{"compound": "akimotoite (magnesium metasilicate)", "space_group": "#148", "system": "at 12 GPa", "method": "BLYP", "remark": "doubtful", "hole conductivity effective mass (directional harmonic mean) [m₀]": 2.391}
{"compound": "calcium acetylide-I", "experiment": "CaC2 (P-1): volume 16.32 Å³/atom (diffraction)", "method": "SCAN", "atomic volume [A^3/atom]": 15.9}
{"compound": "rhombohedral Mg2PI", "space_group": "#166", "method": "PET-OMAD-S (machine-learned potential)", "elastic modulus C44 [GPa]": 15.48, "isotropic Poisson ratio (VRH)": 0.270, "polycrystalline longitudinal elastic wave velocity v_l [km/s]": 4.649, "transverse acoustic velocity v_T in polycrystalline form [km/s]": 2.609, "Debye temperature (elastic) [K]": 303.4}
{"compound": "trigonal ScIn2N3", "space_group": "#164", "method": "GGA-PBEsol", "density [g/cm3]": 7.238, "nearest-neighbor distance averaged over all atoms [Å]": 2.284, "a [Å]": 3.263, "c-axis length [Å]": 7.878, "average of the 6 shortest interatomic distances from the Sc site [Å]": 2.249}